compound & symmetry & system & method & remark & cell volume per atom [Å3/atom] & experimental value \\
\hline
C$_{4}$Cl$_{6}$ & C2/m & - & HSE06+D3 & - & 28 & - \\
β-Cr2N & P-31m & - & DFT (PBEsol) & - & 9 & volume = 9.97 Å³/atom (diffraction) \\
Co$_{2}$CaAs$_{2}$ & I4/mmm & - & HISS & - & 16 & - \\
CuBi2PbO6 & R3 & - & MACE-MPA-0 (machine-learned potential) & - & 15 & - \\
ScHfP2 & R-3m & - & DFT-LDA & - & 17 & - \\
CdAlLi$_{6}$Ca$_{8}$ & Cmmm & - & DFT (PBEsol) & - & 29 & - \\
FePtSi & P63/mmc & - & HSE06 hybrid DFT & doubtful & 14 & - \\
In$_{3}$Se$_{3}$S & R-3m & - & TM & - & 26 & - \\
CdPd$_{7}$ & Fm-3m & - & GFN1-xTB (tight binding) & - & 16 & - \\
SrCaIr2O6 & C2/m & - & DFT (PBEsol) & doubtful & 12 & - \\
Zn$_{7}$Pt & Fm-3m & (110) biaxial strain, ε = +0.5% & WC & doubtful: the k-mesh, or the interpolation on it, may be too coarse & 14 & - \\
PtRu$_{2}$Ti$_{3}$ & P4/mmm & - & DFT (PBEsol) & - & 15 & - \\
YZrFeGe2 & C2/m & - & MACE-MPA-0 (machine-learned potential) & - & 19 & - \\
Al$_{4}$CoRhPt$_{2}$ & Cmmm & - & DFT (PBEsol) & - & 13 & - \\
N2Te3O & Cc & - & r2SCAN+D3(BJ) & - & 20 & - \\
IrAuCd2In2 & P4/mmm & - & HSE06 hybrid DFT & - & 23 & - \\
Al$_{2}$Ga$_{2}$NP$_{3}$ & P3m1 & - & PET-OMat-S (machine-learned potential) & - & 18 & - \\
FeTa$_{5}$ & Cmmm & - & DFT (PBEsol) & - & 16 & - \\
Sc$_{3}$C$_{2}$ & P-3m1 & - & DFT (PBEsol) & - & 16 & - \\
La$_{3}$Si$_{2}$C$_{2}$ & I4/mmm & - & r2SCAN meta-GGA & - & 22 & - \\
CuGdGe & P6$_{3}$/mmc & - & PET-OMat-S (machine-learned potential) & - & 20 & - \\
Sc$_{6}$Mg$_{2}$O & Fm-3m & at p = 1.5 GPa & MS-B86bl & - & 21 & - \\
AgSn & R-3m & - & PET-MAD-S 1.6 (machine-learned potential) & - & 22 & - \\
Zn$_{3}$Ni$_{2}$Nb$_{2}$ & C2/m & -1% strain applied along the [010] axis & DFT (PBEsol) & - & 14 & - \\